We ran GFN1-xTB (tight binding) on SnSi4C5 (space group R3m) (+1.2% biaxial strain in the (10-10) plane) and found that its cell volume per atom is 11.9 Å³ per atom. When SnGe4Si (space group Imm2) (+2% biaxial strain in the (001) plane) is calculated with GFN1-xTB (tight binding), the cell volume per atom is 25.6 Å³ per atom. We ran MACE-MPA-0+D3(BJ) (machine-learned potential) on B6 N1 Sb5 (space group P31m, #157) and found that its cell volume per atom is 15.7 Å³ per atom. We ran r²SCAN on Al2 O6 Sr1 Ti1 (space group P4/mmm, #123) and found that its cell volume per atom is 9.8 Å³ per atom. We ran LDA on CdI2-type FeBr2 (space group P-3m1) and found that its cell volume per atom is 22.6 Å³ per atom. In the lab, it shows a volume of 25.63 Å³/atom (293 K, diffraction). When Sn1 Ti12 Tl1 Zn2 (space group P-6m2, #187) is calculated with MACE-MPA-0 (machine-learned potential), the cell volume per atom is 17.3 Å³ per atom. We ran MACE-MPA-0 (machine-learned potential) on Al6 Ga1 P7 (space group R3m, #160) and found that its cell volume per atom is 20.7 Å³ per atom. When Co3 Pt1 (space group Pm-3m, #221) (20 GPa) is calculated with r²SCAN, the cell volume per atom is 11.3 Å³ per atom. When S4 Se4 Sn3 Ti1 (space group Cm, #8) ([100] axis strained uniaxially by -1.5%) is calculated with PET-OMAD-S (machine-learned potential), the cell volume per atom is 23.6 Å³ per atom. We ran PET-OMAD-S (machine-learned potential) on TlSe-type TlInS2 (space group I4/mcm, #140) and found that its cell volume per atom is 24.8 Å³ per atom. Measurements on TlInS2 (P63/mmc) find a volume of 23.43 Å³/atom (diffraction). When C40 HfSn2 (biaxially strained by +2.4% in the (0001) plane) is calculated with GGA-PBEsol, the cell volume per atom is 22.7 Å³ per atom. When Co6 Mg1 P4 (space group P-6m2, #187) ([0001] axis strained uniaxially by +1%) is calculated with LAK, the cell volume per atom is 11.4 Å³ per atom. In experiments on unstrained Co6 Mg1 P4 (P-6m2), the volume is 11.62 Å³/atom (diffraction). We ran GGA-PBE on Ag2 Au5 (space group R-3m, #166) (biaxially strained by +1.5% in the (0001) plane) and found that its cell volume per atom is 18.1 Å³ per atom. We ran PET-OMat-S+D3(BJ) (machine-learned potential) on α-Bi2SeO5 (space group Aem2) (-4.5% biaxial strain in the (100) plane) and found that its cell volume per atom is 15.3 Å³ per atom. As measured, unstrained Bi2SeO5 (Aem2) has a volume of 15.91 Å³/atom (293 K, diffraction). When Bi2 Cl1 Lu1 O4 (space group P4/mmm, #123) is calculated with MACE-MPA-0 (machine-learned potential), the cell volume per atom is 16.9 Å³ per atom. Measurements on it find a volume of 16.18 Å³/atom (diffraction). When A15 Cr3Pt (input geometry: Pm-3n) is calculated with r²SCAN, the cell volume per atom is 12.4 Å³ per atom. In the lab, it shows a volume of 13.03 Å³/atom (diffraction). We ran PET-OMAD-S (machine-learned potential) on Ga3AlB2N6 (space group Cm) (at 12 GPa) and found that its cell volume per atom is 8.9 Å³ per atom. We ran GGA-PBE on Ge1 Ru1 (space group P63/mmc, #194) (initial structure: NiAs type) and found that its cell volume per atom is 15.7 Å³ per atom. We ran GGA-PBEsol on C1 N1 Nb1 Ta1 (space group P4/mmm, #123) (biaxially strained by +2.4% in the (001) plane) and found that its cell volume per atom is 11.2 Å³ per atom. When ordered LiTa0.5Nb0.5O3 (space group C2, #5) ([010] axis strained uniaxially by -0.5%) is calculated with GGA-PBE, the cell volume per atom is 12.5 Å³ per atom. We ran LDA on Ni1 Si2 (space group Fm-3m, #225) and found that its cell volume per atom is 12.8 Å³ per atom. Experimentally, it has a volume of 13.17 Å³/atom (diffraction). We ran GGA-PBE on ordered Hf0.5Ti0.5Si0.5Ge0.5 (space group Pmmm, #47) and found that its cell volume per atom is 16.9 Å³ per atom. When ordered CdSe0.5S0.5 (space group Pmn21, #31) (biaxially strained by +1% in the (001) plane) is calculated with Stillinger-Weber (force field), the cell volume per atom is 26.5 Å³ per atom. When Cu2 In1 La1 (space group Fm-3m, #225) ([111] axis strained uniaxially by -4.5%) is calculated with GGA-PBEsol, the cell volume per atom is 19.2 Å³ per atom. As measured, unstrained Cu2 In1 La1 (Fm-3m) has a volume of 20.04 Å³/atom (diffraction). We ran GGA-PBE on Cd3 Ga2 Pt3 (space group Pmm2, #25) ([001] axis strained uniaxially by +1.6%) and found that its cell volume per atom is 18.6 Å³ per atom. We ran r²SCAN on ordered WSi1.5Ge0.5 (space group Amm2, #38) (biaxially strained by +0.8% in the (001) plane) and found that its cell volume per atom is 14.0 Å³ per atom. We ran PET-OMat-S (machine-learned potential) on Hf2 O8 Si1 Zr1 (space group Cm, #8) (2.5 GPa) and found that its cell volume per atom is 12.4 Å³ per atom. We ran GGA-PBE on Ag1 Ga1 Se2 (space group P3m1, #156) and found that its cell volume per atom is 26.7 Å³ per atom. When Ag1 Ga1 Se2 (I-42d) is measured, the volume is 24.26 Å³/atom (diffraction). When Eu2 Si5 Sr2 Zn3 (space group P-6m2, #187) is calculated with PBE+U, the cell volume per atom is 23.6 Å³ per atom. We ran rev-vdW-DF2 on ordered Sn0.25Ge0.75Se (space group Pm, #6) ([100] axis strained uniaxially by +2%) and found that its cell volume per atom is 24.7 Å³ per atom. We ran GGA-PBE on N6 Nb5 Zr1 (space group R32, #155) and found that its cell volume per atom is 11.1 Å³ per atom. We ran SevenNet-l3i5 (machine-learned potential) on Ge1 O6 Ti2 (space group C222, #21) and found that its cell volume per atom is 19.2 Å³ per atom.